formula; space group; system; theory; remark; result; observed
LaGaOSe2; Pca21; -; HSE; -; formation energy per atom -1.99 eV per atom; -
CsRb2MgCl5; Immm; on the lattice of CsRb2MgBr5; HSE06+BSE; -; "ground-state direct-exciton binding energy 1.056 eV; spectral position of the lowest-energy bright exciton 4.555 eV; n_BSE(589 nm) 1.687"; -
Sc₂CH₂; #164; biaxially strained by +1% in the (0001) plane, cell otherwise fixed; PET-OMat-S (machine-learned potential); without LO-TO splitting; maximum zone-center phonon frequency (no LO-TO splitting) 1108 cm⁻¹; -
Mg₂CuInS₄; #121; -; r2SCAN-L; -; volume per atom 21.8 Å3/atom; -
Ru2Co2Ni; P2/m; -; r²SCAN; -; minimum optical phonon frequency ω_min at the Γ point (imaginary modes negative) 83.84 cm⁻¹; -
Ti₂TaVC₄; #166; -; r²SCAN; -; "a-axis length 3.061 angstrom; c-axis lattice parameter 29.81 angstrom; mass density 7.738 g/cm³; nearest-neighbor distance averaged over all atoms 2.151 angstrom"; -
wolframite-type NiMoO₄; -; under uniaxial strain of +1.2% in the [100] direction; r²SCAN; not the ground state; net spin moment 0.33 μ_B/atom; -
tetrataenite (NiFe); -; under uniaxial strain of +1.5% in the [100] direction; optPBE-vdW; -; net spin moment 1.63 μ_B/atom; unstrained Fe0.5Ni0.5 (alloy, Fm-3m): saturation moment per atom 1.69 μB (experimental value quoted from Swartzendruber et al.)
Hf2CrIn; Cmmm; -; HSEsol; -; N(E) within ~0.4 eV of E_F 0.404 states/eV per atom; -
Al2PAs; P-4m2; at 1 GPa; HSE12s; -; computed smallest direct gap 2.092 eV; -
ZnGa₂GeN₄; #121; ε_biax = +4.5% in the (001) plane; r²SCAN; -; perpendicular strain ε_⊥ along the (001) normal -5.307 %; -
BaVN₃; #63; -; GGA-PBEsol; without LO-TO splitting; maximum zone-center phonon frequency (no LO-TO splitting) 1196 cm⁻¹; -